First-principles data

1. LaMnSi2 in Cmcm, -3% biaxial strain in the (100) plane: DFT-PBEsol mean atomic volume 17.3 Å3/atom [observed: unstrained LaMnSi2 (Cmcm): volume = 18.86 Å³/atom (293 K, diffraction)]
2. KInSe2 (potassium indium selenide) in I-42d: DFT-PBE mean atomic volume 34.5 Å3/atom [observed: KInSe2 (C2/c): volume = 31.17 Å³/atom (diffraction)]
3. SrScCu10 in P6/mmm: SevenNet-0 (machine-learned potential) mean atomic volume 15.0 Å3/atom
4. Ti3Co3Ge2Si in P-62m: DFT-PBE mean atomic volume 13.5 Å3/atom
5. ordered Sn0.5Ge0.5Se in R-3m, +3.6% uniaxial strain parallel to [11-20]: DFT-PBEsol mean atomic volume 24.2 Å3/atom
6. ordered K0.5Li0.5TaO3 in Cmmm: SevenNet-0 (machine-learned potential) mean atomic volume 12.7 Å3/atom
7. CoGa2O4 (cobalt gallate) in Fd-3m: SevenNet-l3i5 (machine-learned potential) mean atomic volume 10.8 Å3/atom
8. AlBN2 in P-6m2: PBE+D3(BJ) mean atomic volume 11.1 Å3/atom
9. ordered InTe0.25Se0.25S0.5 in Pm: PET-OMat-S (machine-learned potential) (remark: doubtful: it relaxed to a cell whose proportions differ from the given one's by over 8%) mean atomic volume 29.6 Å3/atom
10. TiMnB (titanium manganese boride) in Fmmm: DFT-PBEsol mean atomic volume 10.0 Å3/atom
11. ordered Ba0.5Ca0.5SnO3 in Pm: DFT (LDA) mean atomic volume 13.4 Å3/atom
12. ordered Ge0.5Si2.5N4 in R-3m: SevenNet-l3i5+D3(BJ) (machine-learned potential) mean atomic volume 8.5 Å3/atom
13. intermetallic HfNi2Al2 in Pbcm: DFT-PBE mean atomic volume 14.4 Å3/atom
14. TiO2 (titanium(IV) oxide) in P3221, under biaxial strain of -0.75% in the (0001) plane: rigid-ion Morse (force field) mean atomic volume 19.1 Å3/atom [observed: unstrained TiO2 (P42/mnm): volume = 10.40 Å³/atom (diffraction)]
15. Ni3Ag4 in I4/mmm: MACE-MPA-0 (machine-learned potential) mean atomic volume 15.0 Å3/atom
16. AsCrLuS in P4/nmm: DFT-PBEsol mean atomic volume 19.0 Å3/atom